Simulation summary

| crystal | space group | case | theory | remark | result | expt. |
|---|---|---|---|---|---|---|
| Y6AlC2Pb | P4/mmm, #123 | -3% biaxial strain in the (001) plane | PBE | doubtful: it includes the strain energy of another functional's geometry | energy relative to the unstrained structure 68.14 meV atom⁻¹ | - |
| niobium monoarsenide (NbAs) | I4_1md, #109 | - | SevenNet-0 (machine-learned potential) | - | lowest optical-branch frequency at the BZ center (negative for an imaginary mode) 107.4 1/cm | - |
| MgW | Cmmm, #65 | - | PET-OMAD-S (machine-learned potential) | without LO-TO splitting | highest phonon wavenumber at q = 0 (without LO–TO splitting) 287 1/cm | - |
| hexagonal YGaO3 | P6_3cm, #185 | - | PBEsol | - | stiffness matrix element C44 102.3 GPa; Poisson's ratio from the Hill-averaged bulk and shear moduli 0.303; polycrystalline longitudinal sound velocity 6.941 km/s; polycrystalline transverse sound velocity 3.687 km/s; Debye temperature ΘD from the average sound velocity 532.8 K | - |
| TiSiC2 | P3m1, #156 | - | PET-MAD-S 1.6 (machine-learned potential) | - | ΔEf -0.3 eV/atom | - |
| germanium(II) selenide (GeSe) | - | ultrathin sheet | HSEsol | - | valence band maximum below the vacuum level 4.5 eV | - |
| YVO3 | Pm-3m, #221 | - | PBE+U | not the ground state | calculated electronic band gap 0.0 eV | YVO3 (Pnma): optical gap 1.6 eV (at a low temperature, by spectroscopic ellipsometry, on a single crystal) |
| Mg5S3Se2 | R3m, #160 | - | PBEsol | - | volume per atom 24 Å³/atom | - |